DFT-r2SCAN predicts that hexagonal C2 N7 Nb1 Ta2 Zr6 in P6_3mc has an incompressibility of 283 GPa.

DFT-r2SCAN gives triclinic copper vanadium oxide (Cu3VO6) in P-1 a largest atom-resolved magnetic moment of 0.61 μB, a magnetisation μ0M of 0.00 T and an energetic preference for ferromagnetism over the lowest-lying alternative ordering of -11 meV per magnetic atom.

DFT-r2SCAN gives triclinic barium zirconium niobium selenide (BaZrNbSe5) in P-1 a theoretical density of 5.35 g/cm^3, a formation energy with respect to competing phases of 62 meV/atom, an E_coh of 4.88 eV per atom and a total DOS at the Fermi energy of 0.15 per eV per atom.

r²SCAN+rVV10 predicts that the (01-13) surface of Zn2SnSbAsTe in P3m1 has a γ_surf of 0.55 J/m^2.

DFT-HSE06 predicts that tetragonal Cu2 Ge1 O4 in P4_2/mcm has a HSE06 mean altermagnetic band splitting of 0.028 eV.

DFT-r2SCAN predicts that InGeSi in P-3m1 has a theoretical density of 5.07 g/cm^3.

DFT-r2SCAN predicts that orthorhombic Bi1 I1 O4 Y4 in Cmmm has a computed band-gap energy of 1.14 eV.

r²SCAN+rVV10 with independent particles and HSE06's gap, where absorption reaches 1 per μm gives orthorhombic indium orthovanadate (gap: HSE06, wavelength: 589, thickness: 500) an absorption onset (α = 1 μm⁻¹) of 4.97 eV.

Experiment gives Te (P3121) a volume of 33.94 Å³/atom (diffraction). r²SCAN+rVV10 gives rhombohedral Te (tellurium) in R32 (no spin) a cell volume per atom of 42.0 Å³/atom.

r²SCAN+U gives MnAlZrO5 in P21/c a largest atom-resolved magnetic moment of 3.36 μB and an energetic preference for ferromagnetism over the lowest-lying alternative ordering of -20 meV per magnetic atom.

DFT-r2SCAN gives In2RuTaO8 in P2/c a largest atom-resolved magnetic moment of 1.44 μB, a magnetisation μ0M of 0.00 T and an energetic preference for ferromagnetism over the lowest-lying alternative ordering of -40.6 meV per magnetic atom.

PET-MAD, harmonic, on a structure that the potential relaxed and DFT didn't gives Cd4BeO5 in Pca21 a frequency of the softest zone-centre optic mode with a machine-learning interatomic potential (negative when imaginary) of 21 cm⁻¹, a ML-potential frequency of the top Gamma-point phonon excluding the LO shift of 929 cm⁻¹, a minimum phonon frequency over cell-doubling q-points with a machine-learned interatomic potential (negative values denote imaginary frequencies) of 11 cm⁻¹, a most negative phonon frequency (MLIP, 0 if no imaginary modes) of 0 cm⁻¹, a maximum phonon frequency (machine-learning potential) of 973 cm⁻¹ and a mean phonon frequency ⟨ω⟩ (MLIP) of 306 cm⁻¹.